{"formula": "wolframite indium tantalate", "xc": "a search for hops corrected in HSE06 (with a learned potential, which alone relaxed some or all structures)", "migration barrier for interstitial Cu along the easiest path, by HSE06 [eV]": 0.424}
{"formula": "orthorhombic cadmium metastannate", "xc": "HSE06", "calculated least direct gap [eV]": 2.56, "calculated band gap with spin-orbit coupling [eV]": 2.56, "lab value": "band gap = 3.0 eV (powder), optical gap = 3.0 eV (at an unstated temperature)"}
{"formula": "sulvanite-type copper tantalum selenide", "sg": "P-43m", "xc": "derived from a search for surface states (r2SCAN)", "share of the crystal's semilocal gap that the face keeps [%]": 89}
{"formula": "Mg4 Se3 Te1", "sg": "R-3m", "case": "neutral V(Se) center", "xc": "r2SCAN+rVV10", "change of the net moment by a vacancy [μB]": 0.00}